DFT results

compound, space group, system, theory, volume [Å³ per atom], expt.
zirconium(IV) telluride, R3̄m, -1% biaxial strain in the (0001) plane, r2SCAN+rVV10, 31.8, -
FeNi3Al4, P4/mmm, -, SevenNet-0 (machine-learned potential), 11.9, -
Nb2PtCu, I4/mmm, -, PET-OMat-S (machine-learned potential), 15.9, -
Ni₆Zr₂HfSc₃, C2/m, +2% biaxial strain in the (001) plane, HISS, 16.2, -
SnGeSTe, R3m, +0.8% biaxial strain in the (0001) plane, MACE-MPA-0 (machine-learned potential), 27.6, -
AuRbCs₃Br₃, Amm2, -, BEEF-vdW, 50.9, -
orthorhombic potassium niobium oxide, -, -1.6% biaxial strain in the (010) plane, MS-B86bl, 13.3, unstrained KNbO3 (Amm2): volume = 12.94 Å³/atom (diffraction)
PbMgSi₂Sb₄, I4̄, -, GGA-PBEsol, 30.0, -